1. RbHgScF6 (P312), uniaxial [11-20] strain of +2.4%, laterally clamped: vdW-DF-C09 strain energy per atom 2.127 meV/atom, applied uniaxial stress (σ > 0 for tension) 1.539 GPa
2. LaNi2B2C (I4/mmm): vdW-DF (remark: doubtful: it includes the strain energy of another functional's geometry) formation energy per atom -0.47 eV per atom
3. Ti5NbRh2 (P-4m2): GGA-PBEsol formation energy per atom -0.42 eV per atom
4. Fe3Ni2 (C2/m): optB86b-vdW density of states N(E) averaged over approximately EF ± 0.2 eV 1.164 states/eV per atom, spin polarization around the Fermi energy -37.84 %, max. atomic spin moment ms 2.469 μ_B; vs lab value: Fe0.6Ni0.4 (alloy, Fm-3m): ordered moment = 2.44 μB (polycrystal, for Fe, 298 K, disordered, neutron scattering)
5. ZnAl2SiN4 (I-42m): GGA-PBEsol atomic volume 10.3 A^3/atom
6. Sr2YFeO6 (Fm-3m): WC (remark: not the ground state; doubtful: it includes the strain energy of another functional's geometry) formation energy per atom -2.53 eV per atom
7. Ga3N2As (I-4m2): HSE06 hybrid DFT calculated bandgap 0.00 eV
8. In7P6Sb (R3m): HSE06 hybrid DFT formation energy per atom -0.29 eV per atom
9. Na2HgSiS3Te (Cm): r2SCAN meta-GGA atomic volume 25.5 A^3/atom
10. Ga2Al3Sb5 (I-4m2): PET-OMat-S+D3(BJ) (machine-learned potential) atomic volume 29.0 A^3/atom
11. hexagonal close-packed Ni: EAM (force field) lowest zone-center optical phonon frequency (negative if imaginary) 137.5 cm⁻¹
12. W2NiAl3 (R-3m), -4.5% [0001] uniaxial strain: r2SCAN meta-GGA atomic volume 13.3 A^3/atom
13. AlB3As4 (R3m), in the AlB3P4 lattice: r2SCAN meta-GGA mean nearest-neighbour (NN) spacing 2.021 angstrom, average distance from the As site to the atoms in its nearest-neighbour shell 2.019 angstrom
14. Sr4Sb2O (I4mm): DFT-LDA (remark: doubtful: it includes the strain energy of another functional's geometry) formation energy per atom -1.73 eV per atom
15. BaPdNiSi (R3m): DFT-LDA atomic volume 20.1 A^3/atom
16. Hf3TiIr4 (Imm2), (100) in-plane biaxial strain of -0.5%: MACE-MPA-0 (machine-learned potential) strain energy per atom 0.806 meV/atom, average in-plane stress (σxx + σyy)/2 (tensile > 0) -1.525 GPa
17. AlBN2 (P3m1), (0001) in-plane biaxial strain of +1%: r2SCAN meta-GGA calculated direct gap Eg,dir 5.496 eV
18. YGe2NbO8 (I-4): GGA-PBEsol elastic modulus C33 275.7 GPa, elastic modulus C44 58.24 GPa, polycrystalline Poisson's ratio ν (Hill average) 0.334, longitudinal wave velocity of the polycrystalline aggregate 7.175 km/s, polycrystalline transverse sound velocity 3.584 km/s, ΘD (elastic) 546.0 K
19. Cd4SrO5 (I4/m): r2SCAN meta-GGA density 7.441 g/cm3, mean nearest-neighbour (NN) spacing 2.296 angstrom, unit cell dimension a 7.528 angstrom, c 4.862 angstrom, ⟨d⟩ from the Cd site to its 6 NNs 2.381 angstrom
20. stannite Cu2CdGeSe4, (001) in-plane biaxial strain of -3.6%: PET-OMAD-S (machine-learned potential) (remark: without LO-TO splitting) top zone-centre optical mode 268 cm⁻¹; vs lab value: unstrained Cu2CdGeSe4 (Pmn21): highest zone-centre phonon = 277 cm⁻¹ (powder, 295 K, micro-Raman)
21. CdGa4Sb4Se (R3m): HSE06 hybrid DFT atomic volume 29.0 A^3/atom
22. Ta3Ir5 (Amm2), at 12 GPa: PET-MAD-S 1.6 (machine-learned potential) (remark: without LO-TO splitting) top zone-centre optical mode 227 cm⁻¹
23. Ta3NbPd8 (C2/m): AM05 formation energy per atom -0.47 eV per atom
24. ScAg2Ga2 (I4/mmm), on the lattice of YAg2Ga2: HSE12s calculated bandgap 0.00 eV
25. CdZnTe2 (P3m1): PBEsol+D3(BJ) atomic volume 29.8 A^3/atom
26. AsSb3Se2Te4 (R3m): rVV10 lowest zone-center optical phonon frequency (negative if imaginary) 17.37 cm⁻¹
27. CaSnS2 (P4/mmm): GGA-PBEsol formation energy per atom -1.35 eV per atom
28. Cs2K2AgAuSb2 (P-1): r2SCAN+D3(BJ)-ATM (remark: doubtful: it includes the strain energy of another functional's geometry) energy relative to the composition-weighted average of CsKAgSb and CsKAuSb in their P21/m forms -0.479 meV/atom
29. GdScO2 (R-3m): r2SCAN meta-GGA elastic modulus C44 52.79 GPa, max. atomic spin moment ms 6.928 μ_B, polycrystalline Poisson's ratio ν (Hill average) 0.303, longitudinal wave velocity of the polycrystalline aggregate 5.849 km/s, polycrystalline transverse sound velocity 3.109 km/s, ΘD (elastic) 399.3 K
30. NiRhAl2 (Fm-3m): rSCAN density of states N(E) averaged over approximately EF ± 0.2 eV 0.589 states/eV per atom, Fermi-surface average of vF 5.061 10⁵ m/s
31. MgTiPtIr (F-43m): HSE12s (remark: without LO-TO splitting) top zone-centre optical mode 335 cm⁻¹
32. Ti2Si3C5 (P3m1): GGA-PBEsol reciprocal of the direction-averaged inverse hole effective mass 0.464 mₑ, Voigt–Reuss–Hill shear modulus 83.75 GPa, Young's modulus (Voigt–Reuss–Hill average) 219.8 GPa, elastic modulus C11 370.1 GPa, elastic modulus C12 112.8 GPa